{"formula": "Au6PdTi", "sg": "C2/m, No. 12", "xc": "EAM (force field)", "volume [Å³/atom]": 16.9}
{"formula": "NbCoNiAl", "sg": "F-43m", "xc": "SOGGA11", "volume [Å³/atom]": 13.6}
{"formula": "C28H18N2O2", "sg": "P21/c, No. 14", "case": "at 6 GPa", "experiment": "C28H18N2O2 (P21/c) at ambient pressure: volume = 9.75 Å³/atom (296 K, diffraction)", "xc": "MACE-MPA-0+D3(BJ) (machine-learned potential)", "volume [Å³/atom]": 7.9}
{"formula": "Ruddlesden-Popper strontium orthostannate", "sg": "I4/mmm, No. 139", "case": "-3% uniaxial strain along [110]", "xc": "rigid-ion Morse (force field)", "volume [Å³/atom]": 14.8}